Simulation summary

DFT-PBEsol run on gray antimony (Sb), ε_biax = +2% in the (10-10) plane finished: atomic volume = 31 A^3/atom [experiment: unstrained Sb (R-3m): volume 29.99 Å³/atom (78 K, diffraction)]